Experiment gives GaNb3 (Pm-3n) a volume of 17.21 Å³/atom (diffraction). According to PBEsol, A15 GaNb₃ has an atomic volume of 16.8 Å3/atom. At the LDA level, Sn2S3Se (P3m1) shows a calculated width of the largest electronic gap close to E_F of 0.541 eV and a calculated ε(lowest unoccupied) − ε(highest occupied) of 0.541 eV. According to r2SCAN, a 2D sheet of BrC₂IY₂ (Cm, no. 8) (1 ML) has an electronic density of states near the Fermi level (within about 0.2 eV) of 0.287 states/eV per atom. At the r2SCAN level, MoNiSi(110) surface (F4̄3m, no. 216) (5.9 Å thick film) shows a largest on-site spin moment of 0.001 μ_B.